{"formula": "2H-WTe2", "sg": "P63/mmc", "case": "sheet, 2 layers", "xc": "HSE06@PBE", "calculated smallest direct gap [eV]": 1.411}
{"formula": "AlB3N3P", "sg": "No. 8", "case": "(0 1 0) surface, film thickness 7.0 Å", "xc": "DFT (PBEsol)", "calculated smallest direct gap [eV]": 0.879}
{"formula": "Pb2SeTe", "sg": "No. 2", "case": "(0 0 1) surface, film thickness 14.5 Å", "xc": "DFT (PBEsol)", "calculated smallest direct gap [eV]": 0.503, "experiment": "bulk PbSe0.5Te0.5 (alloy, Fm-3m): band gap 0.3 eV (300 K, optical gap)"}
{"formula": "germanium(II) telluride", "case": "(11-20) surface slab, approximately 10 Å thick", "xc": "PBE0@PBE", "calculated smallest direct gap [eV]": 1.517}